Within r2SCAN, SnSi3 [#160] ((0001)-plane biaxial strain: +0.8%) is found to have an out-of-plane strain ε⊥ for the (0001) orientation of -0.321 %.
Within revTPSS, SrAu2 [#227] is found to have a ΔEf of -0.5 eV atom⁻¹.
Within LDA, wurtzite GaAs is found to have a frequency of the lowest Γ-point optical mode (negative values denote imaginary frequencies) of 55.08 cm^-1.
NaCa2AsO [#123] was studied in r2SCAN, where its average electron effective mass equals 0.26 m0.
Within r2SCAN, CoPt [#129] is found to have a frequency of the lowest Γ-point optical mode (negative values denote imaginary frequencies) of 82.54 cm^-1.
Within r2SCAN+rVV10, Co5Al3 [#229] is found to have a magnetic moment per atom of 0.7 μB/atom.
Within LDA, TiCo4Ga [#216] (fixed LuCo4Ga cell) is found to have a mean density of states in a window of roughly ±0.2 eV centred on EF of 1.421 states/eV per atom, a spin polarization near the Fermi level of -36.77 % and a maximum spin magnetic moment on a single atom of 0.416 μB.
Na2Ga2TeSe3 [C2] was studied in mTASK, where its average electron effective mass equals 0.70 m0.
Experiment gives SrZn5 (Pnma) a volume of 19.59 Å³/atom (diffraction). Within r2SCAN+SOC, SrZn5 [#191] is found to have a cell volume per atom of 18 Å³/atom.
Within PBEsol, NbMoCN [#160] (fixed NbZrCN cell) is found to have a mean density of states in a window of roughly ±0.2 eV centred on EF of 0.429 states/eV per atom and an average Fermi velocity of 4.766 10⁵ m/s.
SnSi2C3 [#44] was studied in PET-OMAD-S (machine-learned potential), where its cell volume per atom equals 12 Å³/atom.
Within HSE06, Ti2VSi2 [P4/mbm] is found to have a frequency of the lowest Γ-point optical mode (negative values denote imaginary frequencies) of 146.2 cm^-1.